First-principles data

Task: estimate the DFT-r2SCAN result for Mn5Co6Ga [Cmmm].
Answer: D_calc 8.45 g/cm3, E_compound − E_competing phases 53 meV atom⁻¹, cohesion energy 4.09 eV per atom and N(EF) 0.59 per eV per atom

Q: What does DFT-r2SCAN give for a (11-1)-oriented ZrWO4 surface [P2/c] (remark: perhaps lowered by a distortion)?
A: The surface energy γ is 0.7 J m⁻².

Q: What does DFT-HSE06 give for SiAs4Te7 [P-3m1]?
A: The calculated energy gap is 0.2 eV.

Task: estimate the r2SCAN+U result for delafossite AgFeO2 [R-3m].
Answer: mean atomic volume 12 Å3/atom
Experimentally, it has a volume of 12.39 Å³/atom (diffraction).

Q: What does r2SCAN+U give for GeV2O6 [P-1]?
A: The formation energy is -2.2 eV per atom.

Q: What does DFT-r2SCAN give for Pd3Si [Pm-3m]?
A: The D_calc is 10.18 g/cm3, the E_compound − E_competing phases is 221 meV atom⁻¹, the cohesion energy is 4.63 eV per atom and the N(EF) is 0.25 per eV per atom.
Experiment gives Pd3Si (cementite (D011), Pnma) a density of 10.12 g/cm³ (calculated from X-ray cell).

Q: What does DFT-r2SCAN give for a (301)-oriented NaIn8 surface [I4/mmm]?
A: The work function Φ is 3.7 eV.

Task: estimate the DFT-r2SCAN result for La3Co2Ga3 [Cmcm] (spin-unpolarized).
Answer: mean atomic volume 21 Å3/atom

Task: estimate the DFT-r2SCAN result for Rb3(CO3)F [R-3c].
Answer: formation energy -2.1 eV per atom

Task: estimate the DFT-r2SCAN result for Rh2Zn5 [R-3m].
Answer: calculated energy gap 0.0 eV

Q: What does DFT-r2SCAN give for PrTiN2 [R-3m]?
A: The formation energy is -1.5 eV per atom.

Q: What does the RPA on the bulk modulus (on r2SCAN's orbitals) give for Sc2Ni3P4 [P-4m2]?
A: The random phase approximation (RPA) bulk modulus B is 149 GPa.

Q: What does DFT-r2SCAN give for stannite-type Ag2ZnSnS4?
A: The formation energy is -0.5 eV per atom.

Task: estimate the r2SCAN+U result for Nd2NiO4 [Cmce].
Answer: mean atomic volume 13 Å3/atom
Experiment gives Nd2NiO4 (Cmce) a volume of 13.00 Å³/atom (diffraction).

Q: What does DFT-r2SCAN give for Fe2Al3Si [Fd-3m]?
A: The shear modulus G is 94 GPa and the Young's modulus (Y) is 229 GPa.

Q: What does DFT-r2SCAN give for Rb6Si2O7 [P21/c]?
A: The magnetization M is 0.0 μ_B/atom.